Simulation summary

According to r2SCAN+rVV10, from the optical spectrum, LiTaO2 in R-3m has a plasma frequency of the Drude term of 4.84 eV.

According to HSE06 hybrid DFT, rhenium selenide sulfide in P-1 has a calculated energy band gap of 1.0 eV. When ReSeS (alloy, P-1) is measured, the optical gap is 1.39 eV (exciton peak in optical absorption).

According to r2SCAN meta-GGA, pyrochlore indium pyrosilicate has an E_form of -2.4 eV per atom.

At the HSE06+D3 level, CaSnS3 in Pnma shows a net magnetization of 0.0 Bohr magnetons per atom.

According to r2SCAN+U, SrMn(CO3)2 in P-1 has a net magnetization of 0.0 Bohr magnetons per atom.

At the r2SCAN meta-GGA level, SnTa2MoTeSe2S3 in P-1 shows an E_form of -0.8 eV per atom.

According to HSE06 hybrid DFT, Cs2Rb3SnP3 in P21/c has a calculated smallest valence-to-conduction band separation at the same k-point of 1.65 eV.

At the r2SCAN+rVV10 level, CsAl(CN2)2 in Pnma shows a ρ_calc of 2.91 g/cm3 and an energy of cohesion of 5.52 eV per atom.

At the Meep, on r2SCAN level, dysprosium nickel borocarbide in I4/mmm shows a WGP extinction ratio at 193 nm of 23.7 dB and a TM transmittance of the wire-grid polarizer at 193 nm of 28 %.

At the r2SCAN meta-GGA level, Mg6Cu2Zn in Immm shows a compression modulus of 51 GPa.

According to HSE06 hybrid DFT, InGaN2 in I-42d has an E_form of -0.2 eV per atom.

According to r2SCAN meta-GGA, the (110) surface plane of LiSr4B3P6 in Im-3m (remark: may be polar) has a surface energy of 0.7 J/m2.

According to r2SCAN+rVV10, Nb2OTe4Cl10 in P-1 has a shear elastic modulus of 8 GPa and an elastic modulus of 22 GPa.

At the r2SCAN meta-GGA level, the (100) surface of PbNd2S4 in I-42d shows a surface energy of 0.5 J/m2.

At the r2SCAN meta-GGA level, BiScO4 in P2/c shows a r2SCAN electronic dielectric constant of 5.40.

At the r2SCAN meta-GGA level, Ti6Sb2O in P-3m1 shows an atomic volume of 16 Å^3/atom.